Computed values

R-31 (No. 4) by PBEsol+D3 -> volume 12.1 Å³ per atom [experiment: volume 13.39 Å³/atom (30 K, diffraction)]
B₂NP (No. 122) by LAK -> volume 8.7 Å³ per atom